Calculated properties

cubic Rh2CoAl in Fm-3m by r2SCAN meta-GGA => average volume per atom 13.0 A^3/atom
Na7O2(PO4) in Cm by GGA-PBEsol => average volume per atom 14.1 A^3/atom
trigonal Ni6Ga2O9 in P-31m by HSE06 hybrid DFT => average volume per atom 9.5 A^3/atom
tetragonal Zn4PNCl2 in I-42m by r2SCAN+rVV10 => average volume per atom 18.5 A^3/atom
Na4Li3Ba8AgTe8F8 in P-42m by r2SCAN+rVV10 => average volume per atom 25.7 A^3/atom
tetragonal Be2GeSiAs4 in I-4 by r2SCAN meta-GGA => average volume per atom 19.4 A^3/atom
tetragonal Ca2Zr10Bi2N5 in I-4m2 by r2SCAN meta-GGA => average volume per atom 19.2 A^3/atom
rhombohedral Ba3BeO4 in R-3c by r2SCAN meta-GGA => average volume per atom 17.6 A^3/atom
Ru3SeS5 in P21 by r2SCAN meta-GGA => average volume per atom 15.4 A^3/atom
rhombohedral AcAlF6 in R-3 by r2SCAN meta-GGA => average volume per atom 12.1 A^3/atom
tetragonal SrNb2O3 in I4/mmm by r2SCAN meta-GGA => average volume per atom 14.2 A^3/atom
trigonal Pt2Ga3 in P-3m1 by r2SCAN meta-GGA => average volume per atom 16.4 A^3/atom; vs observed: volume 15.95 Å³/atom (diffraction)
trigonal HfBe2C2 in P-3m1 by r2SCAN meta-GGA => average volume per atom 9.2 A^3/atom
tetragonal Li2CoRuSb2 in P-4m2 by GGA-PBEsol => average volume per atom 17.3 A^3/atom
tetragonal TbCo2As2 in I4/mmm by r2SCAN meta-GGA => average volume per atom 15.7 A^3/atom
tetragonal CsTi2As2O in P4/mmm by r2SCAN meta-GGA => average volume per atom 22.5 A^3/atom
tetragonal K4W3O10 in I4/mmm by r2SCAN meta-GGA => average volume per atom 13.2 A^3/atom
monoclinic Lu2Y5Ni2 in C2/c by r2SCAN+rVV10 => average volume per atom 26.3 A^3/atom
monoclinic ZnSc5GaAl4O16 in P21/m by r2SCAN meta-GGA => average volume per atom 10.6 A^3/atom
Ag6Mo2O9 in R-3m by r2SCAN meta-GGA => average volume per atom 15.1 A^3/atom
tetragonal CoNi2OsRh2IrPt3 in P4mm by r2SCAN meta-GGA => average volume per atom 13.5 A^3/atom
trigonal PbBi2O6 in P-31m by r2SCAN meta-GGA => average volume per atom 16.0 A^3/atom
trigonal BaMg2Sb2 in P-3m1 by r2SCAN+rVV10 => average volume per atom 32.1 A^3/atom; vs observed: volume 31.92 Å³/atom (diffraction)
tetragonal CaTa2O6 in P42/mnm by r2SCAN meta-GGA => average volume per atom 12.6 A^3/atom; vs observed: CaTa2O6 (Pnma): volume 12.41 Å³/atom (diffraction)
triclinic K24Bi7AuCl48 in P-1 by HSEsol => average volume per atom 31.0 A^3/atom
LiMoO2 in P-1 by r2SCAN meta-GGA => average volume per atom 9.2 A^3/atom
HfZr3Sn4O12 in Pc by r2SCAN meta-GGA => average volume per atom 15.4 A^3/atom
rhombohedral LiBiMg4Te3 in R3m by r2SCAN+rVV10 => average volume per atom 31.1 A^3/atom
NaTaN2 in P2/c by r2SCAN meta-GGA => average volume per atom 11.9 A^3/atom
orthorhombic Nb2PdSe6 in Cmc21 by rev-vdW-DF2 => average volume per atom 22.5 A^3/atom
monoclinic GeSb4S7 in C2/m by vdW-DF-cx => average volume per atom 23.4 A^3/atom
YBi3O9 in P-31m by r2SCAN+rVV10 => average volume per atom 14.7 A^3/atom